Simulation summary

When rutile-type rhodium dioxide is calculated with DFT (LDA), the density of states within about 0.2 eV of the Fermi level is 0.565 states/eV per atom.
When hexagonal PtSn is calculated with DFT-PBEsol, the density of states within about 0.2 eV of the Fermi level is 0.366 states/eV per atom, the mean Fermi velocity is 9.674 10⁵ m/s, the shear modulus (Hill average) is 47.68 GPa, the Young's modulus (Hill average) is 129.1 GPa, the elastic constant C11 is 186.5 GPa and the elastic constant C12 is 136.3 GPa.
When rock-salt zirconium carbide in Fm3̄m (under +3.38% shear between [110] and [001]) is calculated with DFT-PBEsol, the density of states within about 0.2 eV of the Fermi level is 0.153 states/eV per atom, the mean Fermi velocity is 5.328 10⁵ m/s, the Drude plasma energy (mean over directions) is 3.191 eV, the resistivity times mean free path, ρλ (mean over directions) is 31.86 10⁻¹⁶ Ω m², the energy relative to the unstrained cell is 7.129 meV/atom and the shear stress is 5.324 GPa.
When Ge₂SiC in P4̄m2 ((001) biaxial strain, ε_∥ = +3%, ε_⊥ = 0) is calculated with DFT-r2SCAN, the density of states within about 0.2 eV of the Fermi level is 0.041 states/eV per atom, the energy relative to the unstrained cell is 22.07 meV/atom and the mean in-plane stress, positive in tension is 6.853 GPa.
We ran DFT-PBEsol on Y₂C (diyttrium carbide) in R3̄m (under biaxial strain of -2% in the (0001) plane) and found that its density of states within about 0.2 eV of the Fermi level is 0.857 states/eV per atom, its mean Fermi velocity is 2.415 10⁵ m/s, its Drude plasma energy (mean over directions) is 2.817 eV, its Drude plasma energy (in the basal plane) is 3.152 eV, its Drude plasma energy (along c) is 1.982 eV and its resistivity times mean free path, ρλ (mean over directions) is 16.69 10⁻¹⁶ Ω m².
When MgCNi3 in Pm-3m is calculated with DFT-PBEsol, the density of states within about 0.2 eV of the Fermi level is 0.865 states/eV per atom, the shear modulus (Hill average) is 63.82 GPa, the Young's modulus (Hill average) is 172.4 GPa, the elastic constant C11 is 353.9 GPa, the elastic constant C12 is 112.1 GPa and the elastic constant C44 is 40.39 GPa.
We ran DFT-PBE on Be (beryllium) in P6₃/mmc and found that its density of states within about 0.2 eV of the Fermi level is 0.060 states/eV per atom, its Drude plasma energy (mean over directions) is 5.686 eV, its Drude plasma energy (in the basal plane) is 6.079 eV, its Drude plasma energy (along c) is 4.806 eV, its resistivity times mean free path, ρλ (mean over directions) is 19.21 10⁻¹⁶ Ω m² and its resistivity times mean free path, ρλ (in the basal plane) is 17.25 10⁻¹⁶ Ω m².
When Ir (iridium) (under +3.6% shear between [001] and [110]) is calculated with RPBE, the density of states within about 0.2 eV of the Fermi level is 0.991 states/eV per atom, the mean Fermi velocity is 7.374 10⁵ m/s, the Drude plasma energy (mean over directions) is 10.31 eV, the resistivity times mean free path, ρλ (mean over directions) is 3.745 10⁻¹⁶ Ω m², the energy relative to the unstrained cell is 15.15 meV/atom and the shear stress is 8.792 GPa. When Ir (Fm-3m) is measured, the product of resistivity and mean free path is 3.8 10⁻¹⁶ Ω m² (film, 295 K, by Fuchs' model, Fuchs-Sondheimer fit of resistivity against thickness).
We ran DFT-PBE on WMo in P4/nmm and found that its density of states within about 0.2 eV of the Fermi level is 0.516 states/eV per atom and its mean Fermi velocity is 5.158 10⁵ m/s.
When LaMg in Pm-3m (on the lattice of LaZn) is calculated with LDA (VWN), the density of states within about 0.2 eV of the Fermi level is 0.896 states/eV per atom and the mean Fermi velocity is 4.341 10⁵ m/s.
We ran DFT (LDA) on alpha-hafnium and found that its density of states within about 0.2 eV of the Fermi level is 0.834 states/eV per atom and its mean Fermi velocity is 3.813 10⁵ m/s.
When TaRe₂ in P3̄m1 is calculated with DFT-PBEsol, the density of states within about 0.2 eV of the Fermi level is 0.761 states/eV per atom, the mean Fermi velocity is 6.256 10⁵ m/s, the shear modulus (Hill average) is 142.1 GPa, the Young's modulus (Hill average) is 371.9 GPa, the elastic constant C11 is 525.8 GPa and the elastic constant C12 is 241.1 GPa.